orthorhombic Ag2CuAl3 (space group Cmmm, orthorhombic) | HSE12s | lowest optical phonon frequency at Γ (imaginary shown as negative) 67.65 1/cm
hexagonal Zr2SnN (space group P6_3/mmc, hexagonal) | HSE06 | volume 17.1 Å³/atom
orthorhombic SnGe8C3 (space group Pmm2, orthorhombic) | HSEsol | volume 17.6 Å³/atom
cubic Sr2BiTaO6 (space group Fm-3m, cubic) | PBEsol+U | lowest optical phonon frequency at Γ (imaginary shown as negative) -206.3 1/cm
tetragonal LaHfCu2 (space group P4/mmm, tetragonal) | PBEsol | K0 89 GPa
orthorhombic zirconium germanate (ZrGeO4) (space group Cmmm, orthorhombic) | rigid-ion Morse (force field) (remark: without LO-TO splitting) | highest phonon wavenumber at q = 0 (without LO–TO splitting) 956 1/cm; vs observed: ZrGeO4 (I41/a): highest zone-centre phonon = 802 cm⁻¹ (powder, Raman spectroscopy)
MgCu2-type LaCo2 | r2SCAN | a-axis lattice constant 7.333 angstrom | mass density 8.649 g cm⁻³ | average distance from each atom to its closest neighbor 2.742 angstrom; vs observed: a = 7.449 Å
alpha′-Ag3In (space group Pm-3m, cubic), shear strain of +2.25% between the [001] and [110] directions | r²SCAN-L (remark: doubtful) | strain energy 0.082 meV/atom
rhombohedral Hf2RuAl3 (space group R-3m, rhombohedral) | LDA | volume 16.1 Å³/atom
TaWMo2C4 (space group Pmm2) | r2SCAN | a-axis lattice constant 2.939 angstrom | lattice constant b 5.682 angstrom | lattice constant c 5.094 angstrom | mass density 11.80 g cm⁻³ | average distance from each atom to its closest neighbor 2.191 angstrom
AlB2-type niobium diboride | OFR2 | electronic density of states near the Fermi level (within about 0.4 eV) 0.348 states/eV per atom
rock-salt NbC (space group Fm-3m) | PBEsol | electron-phonon mass enhancement parameter λ 0.806 | mean free path le of conduction electrons at 300 K 4.087 nm; vs observed: electron–phonon coupling constant = 0.6 (rock salt, powder, by McMillan's formula, specific heat and Tc with McMillan formula)